Simulation summary

| Crystal | Space group | Case | Method | Remark | Result | experimental value |
|---|---|---|---|---|---|---|
| ZrSiC2 | P3m1 | -4.5% biaxial strain in the (0001) plane | PBE0 | doubtful: the step to a band edge, which was taken from another method's bands, may not hold here | calculated band gap 1.25 eV | - |
| AlB₂N₃ | I4̄m2 | (100) in-plane biaxial strain of -0.5% | DFT (LDA) | doubtful | hole mass (harmonic mean over directions) 0.834 m_e | - |
| SnCs₂Br₅Cl | I4mm | - | optB88-vdW | - | energy of mixing from Cs2SnCl6 and Cs2SnBr6 in the Fm-3m structure 3.639 meV/atom | - |
| NaN3 | R-3m | - | MACE-MPA-0+D3(BJ) (machine-learned potential) | without LO-TO splitting | top optical phonon 2214 cm⁻¹ | - |
| rock-salt CsF | Fm-3m | - | DFT-PBEsol | - | Poisson's ratio (Hill average) 0.316; longitudinal speed of sound in a polycrystal 2.918 km/s; transverse speed of sound in a polycrystal 1.515 km/s; elastic Debye temperature 169.4 K | Poisson's ratio 0.323 (NaCl structure, polycrystal, 298 K, Voigt-Reuss-Hill average of single-crystal constants, from single-crystal elastic constants), Debye temperature 245 K |
| B2AsSb | R3m | - | RPBE | - | hole mass (harmonic mean over directions) 0.216 m_e | - |
| InBN₂ | P4̄m2 | (001) in-plane biaxial strain of -1% | DFT-PBEsol | - | lattice constant a 2.890 Å; lattice constant c 4.687 Å; density 6.519 g/cm³; mean distance to the nearest neighbour 1.768 Å; shortest distance from In to its first shell of neighbours 2.111 Å; longest distance from In to its first shell of neighbours 2.111 Å | - |
| Mg₂CaSb₂ | P3̄m1 | (0001) in-plane biaxial strain of -1% | mBJ | - | hole mass (harmonic mean over directions) 0.283 m_e | - |
| CdZn₃O₄ | Pm3̄m | - | DFT (LDA) | doubtful | density of states within about 0.4 eV of the Fermi level 0.026 states/eV per atom | - |
| TiZrHf₂N₄ | P4mm | - | DFT (r2SCAN) | - | lattice constant a 3.174 Å; lattice constant c 8.962 Å; density 10.15 g/cm³; mean distance to the nearest neighbour 2.192 Å | - |
| MgGeN₂ | R3̄m | (0001) in-plane biaxial strain of -1.5% | DFT-PBEsol | - | volume 9.2 Å³ per atom | - |
| LuRbS₂ | R3̄m | - | DFT (r2SCAN) | - | volume 26.2 Å³ per atom | volume 26.25 Å³/atom (293 K, diffraction) |
| HfTaNb2C4 | I-4m2 | - | DFT-PBEsol | - | resistivity at 300 K 21.3 μΩ cm | - |
| Mo₂WTa | Fm3̄m | - | DFT-PBEsol | - | volume 15.9 Å³ per atom | - |
| ZrV2B6 | R-3m | - | DFT-PBEsol | - | density 5.566 g/cm³; mean distance to the nearest neighbour 1.945 Å; lattice constant a 5.269 Å; lattice constant c 9.604 Å; mean distance from Zr to its 12 nearest neighbours 2.385 Å; mean distance from V to its 12 nearest neighbours 2.372 Å | - |
| SnInNb₆ | Pm3̄ | - | MS2 | doubtful: the cell and its end members may not have kept one structure | energy of mixing from Nb3Sn and Nb3In in the Pm-3n structure 1.419 meV/atom | - |
| YLaO₃ | P3m1 | - | DFT-PBE | - | volume 15.3 Å³ per atom | - |
| BiLi₂Na | Fm3̄m | - | DFT (r2SCAN) | - | volume 21.2 Å³ per atom | - |
| PbMgSe₂ | R3̄m | - | DFT-PBEsol | - | mean electron mass 0.24 electron masses | - |
| GaInAsSb | P4mm | - | r2SCAN+D3(BJ) | - | density of states within about 0.2 eV of the Fermi level 0.336 states/eV per atom; mean Fermi velocity 8.556 10⁵ m/s | - |
| K₂S | Fm3̄m | under 3 GPa pressure | PET-MAD-S 1.6 (machine-learned potential) | - | volume 29.9 Å³ per atom | K2S (Fm-3m) at ambient pressure: volume 33.65 Å³/atom (diffraction) |
| AlGaN₂ | R3̄m | - | PBEsol on HSE06 bands with spin–orbit coupling | - | electron mobility at 300 K (mean over directions) 537.6 cm²/(V s); electron mobility at 300 K (in the basal plane) 508.9 cm²/(V s); electron mobility at 300 K (along c) 595.1 cm²/(V s); electron mobility at 300 K (along the stress) 595.1 cm²/(V s); electron mobility at 300 K (across the stress, on average) 508.9 cm²/(V s); hole mobility at 300 K (mean over directions) 42.48 cm²/(V s) | Al0.5Ga0.5N (alloy, P63mc): electron mobility 33.6 cm²/(V s) (film, doped, 1.4e+18 carriers per cm³, 295 K, Hall mobility, van der Pauw Hall effect), electron mobility 74 cm²/(V s) (film, 4.4e+18 carriers per cm³, n-type, Si-In co-doped); Al0.5Ga0.5N (alloy, wurtzite, P63mc): hole mobility 2.7 cm²/(V s) (film, 2.2e+17 carriers per cm³, p-type, Mg-doped, on AlN/sapphire template) |
| AlB2-type HfB₂ | - | - | DFT-PBE | - | energy of formation -1.02 eV per atom | formation enthalpy -80 kcal/mol, or -1.16 eV/atom (298 K) |
| HfVB2 | P4/mmm | - | DFT-PBEsol | - | elastic constant C13 65.00 GPa; elastic constant C33 473.3 GPa; elastic constant C44 84.08 GPa; Drude plasma energy (mean over directions) 5.910 eV; Drude plasma energy (in the basal plane) 5.871 eV; Drude plasma energy (along c) 5.986 eV | - |
| Zr₂Si | I4/mcm | - | SevenNet-l3i5 (machine-learned potential) | - | volume 19.5 Å³ per atom | volume 19.39 Å³/atom (diffraction) |
| SrB2SnO6 | R-3 | on the lattice of CaB2SnO6 | LAK | - | calculated band gap 5.43 eV | - |
| Rb | Im-3m | at 4.5 GPa | SevenNet-0 (machine-learned potential) | - | volume 52.5 Å³ per atom | Rb (Im-3m) at ambient pressure: volume 88.37 Å³/atom (77 K, diffraction) |
| ZnTe | F4̄3m | (001) in-plane biaxial strain of -3.6% | DFT-PBEsol | - | bulk modulus 60 GPa | unstrained ZnTe (F-43m): bulk modulus 51 GPa |
| fluorite-type TiH₂ | - | under 6 GPa pressure | DFT (r2SCAN) | - | density of states within about 0.2 eV of the Fermi level 0.534 states/eV per atom; mean Fermi velocity 2.018 10⁵ m/s | - |
| AlGa₂PAs₂ | I4̄m2 | - | PET-OMat-S (machine-learned potential) | - | lowest optical phonon at the zone centre (negative if imaginary) 78.76 cm⁻¹ | - |
| Al₃Pt | P6̄m2 | - | DFT-PBEsol | - | calculated band gap 0.00 eV | - |
| AlB2-type LuB₂ | - | - | PET-OMAD-S (machine-learned potential) | - | shear modulus (Hill average) 135.2 GPa; Young's modulus (Hill average) 323.6 GPa; elastic constant C11 406.8 GPa; elastic constant C12 51.60 GPa; elastic constant C13 122.9 GPa; elastic constant C33 224.5 GPa | - |